crystal & space group & system & method & remark & result & experiment \\
\hline
tetragonal lead titanate & - & (110) plane strained biaxially by +0.8% & PBE+U & - & computed band gap 2.2 eV & - \\
LuIn2Ga & P4/mmm & - & RPBE & - & lowest optical phonon at the zone centre (negative if imaginary) 77.14 cm⁻¹ & - \\
tetragonal tin monophosphide & I4mm, no. 107 & (001) plane strained biaxially by -3% & PET-MAD-S 1.6 (machine-learned potential) & without LO-TO splitting & highest zone-center phonon frequency 289 cm-1 & - \\
GaS & - & sheet & PBEsol & - & lowest optical phonon at the zone centre (negative if imaginary) 68.17 cm⁻¹ & - \\
orthorhombic hafnium zirconium titanium oxide (HfZrTi$_2$O$_8$) & C222, no. 21 & uniaxial ε_[001] = +3.6%, ε$_⊥$ = 0 & PBEsol & - & computed smallest direct gap 2.141 eV & - \\
Ga3InN4 & P3m1 & - & GFN1-xTB (tight binding) & without LO-TO splitting & highest zone-center phonon frequency 510 cm-1 & - \\
orthorhombic barium hafnium titanium oxide (Ba$_3$HfTi$_2$O$_9$) & Cmmm, no. 65 & - & r²SCAN & - & formation energy -3.5 eV/atom & - \\
hexagonal Sc$_2$BeP$_2$Te & P$\bar{6}$m2, no. 187 & - & r²SCAN & without LO-TO splitting & highest zone-center phonon frequency 910 cm-1 & - \\
trigonal zinc cadmium telluride (ZnCd$_5$Te$_6$) & P31m, no. 157 & (0001) plane strained biaxially by +1% & r²SCAN & - & lattice constant a 8.004 Å; lattice constant c 7.460 Å; density 5.589 g/cm³; mean distance to the nearest neighbour 2.771 Å; shortest distance from Te to its first shell of neighbours 2.667 Å; longest distance from Te to its first shell of neighbours 2.872 Å & - \\
orthorhombic MnCoCS & Pmn2$_1$, no. 31 & - & MACE-MPA-0 (machine-learned potential) & doubtful: it relaxed to a cell whose proportions differ from the given one's by over 8% & lowest optical phonon at the zone centre (negative if imaginary) 34.53 cm⁻¹ & - \\
Mg$_2$Y Laves phase & - & - & AM05 & doubtful: it includes the strain energy of another functional's geometry & formation energy -0.1 eV/atom & formation enthalpy = -36.01 kJ/mol (calorimetry) \\
trigonal zinc telluride & P3m1, no. 156 & - & revPBE & - & mean electron effective mass 0.09 m_e & ZnTe (F-43m): electron mass = 0.13 m_e \\
cubic intermetallic CuCd & Pm$\bar{3}$m, no. 221 & (001) plane strained biaxially by +1.5% & optB88-vdW & without LO-TO splitting & highest zone-center phonon frequency 150 cm-1 & - \\
monoclinic WO3 & P21/c & - & PBE & - & formation energy -2.2 eV/atom & formation enthalpy = -842.9 kJ/mol \\
monoclinic intermetallic In$_3$AuSn & Cm, no. 8 & - & PBEsol & - & mean distance from the Au site to its 6 nearest neighbours 2.801 Å & - \\
orthorhombic Ge$_3$Si$_5$ & Amm2, no. 38 & +4.5% (001) biaxial strain, out-of-plane dimension fixed & CHGNet 0.3.0 (machine-learned potential) & - & lowest optical phonon at the zone centre (negative if imaginary) 73.59 cm⁻¹ & - \\
tetragonal manganese silver germanide (MnAgGe) & I4/mmm, no. 139 & - & PBE & - & net magnetic moment 1.1 μB/atom & - \\
orthorhombic magnesium cadmium zinc oxide (MgCdZn$_2$O$_4$) & Amm2, no. 38 & uniaxial ε_[010] = +1.6%, ε$_⊥$ = 0 & PET-OMat-S (machine-learned potential) & - & lowest optical phonon at the zone centre (negative if imaginary) 57.27 cm⁻¹ & - \\
trigonal strontium hafnium titanium oxide (Sr$_3$HfTi$_2$O$_9$) & P$\bar{3}$m1, no. 164 & - & LDA & - & density 6.222 g/cm³; mean distance to the nearest neighbour 2.096 Å; lattice constant a 5.550 Å; lattice constant c 6.816 Å; mean distance from the Hf site to its 6 nearest neighbours 2.028 Å & - \\
Si2GeO6 & C222 & -2.4% biaxial strain in the (001) plane & PBE0@PBE & - & computed band gap 7.3 eV & - \\
BaSi2 & P6/mmm & - & PBEsol & - & elastic Debye temperature 294.6 K & BaSi2 (Pnma): Debye temperature = 260 K \\
Mg2CdZnO4 & P3m1 & P3m1 order with 10% unlike pairs & r²SCAN & - & volume 13 Å³/atom & - \\
NaMnO2 & P-1 & - & PBEsol & - & lattice constant a 2.831 Å; lattice constant b 3.177 Å; lattice constant c 5.512 Å; density 4.270 g/cm³; mean distance to the nearest neighbour 2.013 Å & NaMnO2 (β, Pmmn): density = 4.2 g/cm³ \\
delta-molybdenum mononitride & P6$_3$mc, no. 186 & -1% uniaxial strain parallel to [1$\bar{1}$00] & PBEsol & doubtful: the cells may differ in a second way, such as a distortion that only some of them made, so their differences needn't come from the stated change & density of states within about 0.4 eV of the Fermi level 0.413 states/eV per atom; energy relative to the unstrained cell 1.727 meV/atom; uniaxial stress, positive in tension -5.057 GPa & - \\
trigonal LiNaSO & P3m1, no. 156 & pressure: 5 GPa & PBE & - & change in volume -12.78 % & - \\
monoclinic tantalum niobium oxide (TaNbO$_5$) & P2/m, no. 10 & (001) plane strained biaxially by -2.4% & PET-MAD-S 1.6 (machine-learned potential) & - & energy relative to the unstrained cell 3.708 meV/atom; mean in-plane stress, positive in tension -1.423 GPa & - \\
orthorhombic zirconium titanium tantalum silicide (ZrTi$_2$TaSi$_8$) & C222, no. 21 & - & PBE & - & density of states within about 0.4 eV of the Fermi level 0.290 states/eV per atom & - \\
CuS & P42/mmc & - & PET-OMat-S (machine-learned potential) & - & formation energy -0.1 eV/atom & CuS (hexagonal, P63/mmc): formation enthalpy = -53 kJ/mol \\
Ge3SiO8 & C2/m & -1.6% uniaxial strain along [100] & PBEsol & - & longest distance from Si to its first shell of neighbours 1.825 Å; mean transverse strain 0.508 % & - \\
rock-salt indium arsenide & - & - & PBE & - & density of states within about 0.2 eV of the Fermi level 0.608 states/eV per atom; mean Fermi velocity 7.958 10⁵ m/s; shear modulus (Hill average) 24.47 GPa; Young's modulus (Hill average) 64.79 GPa; elastic constant C11 123.7 GPa; elastic constant C12 30.10 GPa & InAs (F-43m): shear modulus = 28 GPa, Young's modulus = 74 GPa \\
silver & - & - & LDA & - & elastic constant C44 77.03 GPa & C44 = 46.12 GPa (single crystal, 293 K, adiabatic) \\
bismuth & - & 2D form & r²SCAN & doubtful: the k-points may have missed a band edge, or a crossing of bands & electron affinity 3.4 eV & - \\